PbMnF6 (R-3) | r²SCAN+U | maximum on-site magnetic moment: 4.14 μ_B | magnetization: 0.00 T | energy by which FM order is favored over the best competing order: -31 meV per magnetic atom
CsCuS2 (Immm) | DFT (r2SCAN) | maximum on-site magnetic moment: 0.15 μ_B | magnetization: 0.05 T | absolute value of the spin polarization at E_F: 5 % | energy by which FM order is favored over the best competing order: 1 meV per magnetic atom
GdAg4Zn (F-43m) | DFT (r2SCAN) | maximum on-site magnetic moment: 7.16 μ_B | magnetization: 0.00 T | absolute value of the spin polarization at E_F: 0.0 % | energy by which FM order is favored over the best competing order: -19 meV per magnetic atom
CrRuO4 (I41md) | r²SCAN+U | maximum on-site magnetic moment: 2.22 μ_B | magnetization: 0.00 T | absolute value of the spin polarization at E_F: 100 %
Heusler Rh2MnGe (Fm-3m) | DFT (r2SCAN) | maximum on-site magnetic moment: 3.87 μ_B | magnetization: 1.06 T | absolute value of the spin polarization at E_F: 83 % | energy by which FM order is favored over the best competing order: 48.2 meV per magnetic atom; vs observed: saturation moment per atom 1.07 μB (L21, spontaneous magnetisation at 4.2 or 5 K)
MnFeVO4 (Imma) | r²SCAN+U | maximum on-site magnetic moment: 4.08 μ_B | magnetization: 0.30 T
PdGeTeO6 (P-31c) | DFT (r2SCAN) | maximum on-site magnetic moment: 1.36 μ_B | magnetization: 0.00 T | energy by which FM order is favored over the best competing order: -42 meV per magnetic atom
Fe2TcO3Cl4 (Immm) | r²SCAN+U+rVV10 (remark: the magnetic order is undecided) | maximum on-site magnetic moment: 3.87 μ_B | magnetization: 0.04 T | absolute value of the spin polarization at E_F: 56 % | energy by which FM order is favored over the best competing order: -97 meV per magnetic atom
Ta2Fe3Ni (P63/mmc) | DFT (r2SCAN) | maximum on-site magnetic moment: 2.29 μ_B | magnetization: 0.00 T | absolute value of the spin polarization at E_F: 0.0 % | energy by which FM order is favored over the best competing order: -62 meV per magnetic atom
CoMnSe2 (R3m) | HSE06+D3 | maximum on-site magnetic moment: 4.30 μ_B | magnetization: 0.00 T | energy by which FM order is favored over the best competing order: -137 meV per magnetic atom
Rb2MnGeCl6 (Fm-3m) | r²SCAN+U | maximum on-site magnetic moment: 4.46 μ_B | magnetization: 0.00 T | energy by which FM order is favored over the best competing order: -7 meV per magnetic atom
LaCo2Ga2 (I4/mmm) | DFT (r2SCAN) | maximum on-site magnetic moment: 1.35 μ_B | magnetization: 0.00 T | absolute value of the spin polarization at E_F: 0.0 % | energy by which FM order is favored over the best competing order: -77 meV per magnetic atom
NiMn2VO6 (R-3) | r²SCAN+rVV10 (remark: the magnetic order is undecided) | maximum on-site magnetic moment: 3.73 μ_B | magnetization: 0.60 T | absolute value of the spin polarization at E_F: 100 % | energy by which FM order is favored over the best competing order: -45 meV per magnetic atom
CsMn2SbS (I4mm) | r²SCAN+rVV10 | maximum on-site magnetic moment: 3.96 μ_B | magnetization: 0.00 T | energy by which FM order is favored over the best competing order: -402 meV per magnetic atom
YMnPt (P4/nmm) | DFT (r2SCAN) | maximum on-site magnetic moment: 4.11 μ_B | magnetization: 0.00 T | absolute value of the spin polarization at E_F: 0.0 % | energy by which FM order is favored over the best competing order: -92 meV per magnetic atom
BaMn3O4 (I-42m) | DFT (r2SCAN) | maximum on-site magnetic moment: 3.84 μ_B | magnetization: 0.00 T | energy by which FM order is favored over the best competing order: -166 meV per magnetic atom
Na2Mn2O(AsO4)2 (Cm) | r²SCAN+U | maximum on-site magnetic moment: 3.16 μ_B | magnetization: 0.00 T | energy by which FM order is favored over the best competing order: -51 meV per magnetic atom
Li4CoTiO6 (C2) | r²SCAN+U | maximum on-site magnetic moment: 1.03 μ_B | magnetization: 0.00 T | energy by which FM order is favored over the best competing order: -1 meV per magnetic atom
Sr2MnNbO6 (I4/mmm) | DFT (r2SCAN) | maximum on-site magnetic moment: 3.31 μ_B | magnetization: 0.00 T | absolute value of the spin polarization at E_F: 0.0 % | energy by which FM order is favored over the best competing order: -12 meV per magnetic atom
Mn7O8(AsO4) (P-4m2) | DFT (r2SCAN) (remark: the magnetic order is undecided) | maximum on-site magnetic moment: 3.99 μ_B | magnetization: 1.54 T | absolute value of the spin polarization at E_F: 100 % | energy by which FM order is favored over the best competing order: 0.0 meV per magnetic atom
Ti2Br (R-3m) | HSE06+D3 | maximum on-site magnetic moment: 1.25 μ_B | magnetization: 0.23 T | energy by which FM order is favored over the best competing order: 1 meV per magnetic atom
ZrMnAs (Pnma) | DFT (r2SCAN) | maximum on-site magnetic moment: 3.19 μ_B | magnetization: 0.00 T | absolute value of the spin polarization at E_F: 0.0 % | energy by which FM order is favored over the best competing order: -28 meV per magnetic atom
GdIr2Ge2 (P4/nmm) | DFT (r2SCAN) | maximum on-site magnetic moment: 7.09 μ_B | magnetization: 0.00 T | absolute value of the spin polarization at E_F: 0.0 % | energy by which FM order is favored over the best competing order: -5 meV per magnetic atom
Ca2NiH5 (Pmn21) | DFT (r2SCAN) | maximum on-site magnetic moment: 0.59 μ_B | magnetization: 0.00 T | energy by which FM order is favored over the best competing order: -38 meV per magnetic atom
TiVN2 (Fd-3m) | DFT (r2SCAN) | maximum on-site magnetic moment: 1.40 μ_B | magnetization: 0.00 T | absolute value of the spin polarization at E_F: 0.0 % | energy by which FM order is favored over the best competing order: -174 meV per magnetic atom
Nb3Ni12Rh8B6 (Fm-3m) | DFT (r2SCAN) (remark: the magnetic order is undecided) | maximum on-site magnetic moment: 0.22 μ_B | magnetization: 0.13 T | absolute value of the spin polarization at E_F: 11 %
LiZr2Tc (P4/mmm) | DFT (r2SCAN) | maximum on-site magnetic moment: 0.13 μ_B | magnetization: 0.10 T | absolute value of the spin polarization at E_F: 17 % | energy by which FM order is favored over the best competing order: 5.8 meV per magnetic atom
V3Be2 (P4/mbm) | DFT (r2SCAN) | maximum on-site magnetic moment: 0.83 μ_B | magnetization: 0.00 T | absolute value of the spin polarization at E_F: 0.0 % | energy by which FM order is favored over the best competing order: -10 meV per magnetic atom
ReMn6Ir6 (I4/mmm) | DFT (r2SCAN) | maximum on-site magnetic moment: 3.62 μ_B | magnetization: 0.00 T | absolute value of the spin polarization at E_F: 0.0 % | energy by which FM order is favored over the best competing order: -360 meV per magnetic atom
NiCoO3 (R-3) | r²SCAN+rVV10 | maximum on-site magnetic moment: 1.15 μ_B | magnetization: 0.27 T | absolute value of the spin polarization at E_F: 100 % | energy by which FM order is favored over the best competing order: 55 meV per magnetic atom
LiMnZnAs2 (I-4) | DFT (r2SCAN) | maximum on-site magnetic moment: 4.00 μ_B | magnetization: 0.47 T | absolute value of the spin polarization at E_F: 100 % | energy by which FM order is favored over the best competing order: 112 meV per magnetic atom
Fe(IO3)3 (R-3) | r²SCAN+rVV10 | maximum on-site magnetic moment: 3.93 μ_B | magnetization: 0.00 T | energy by which FM order is favored over the best competing order: -10.1 meV per magnetic atom; vs observed: Fe(IO3)3 (P63): ordered moment 4.08 μB (for Fe, 1.6 K, neutron powder diffraction)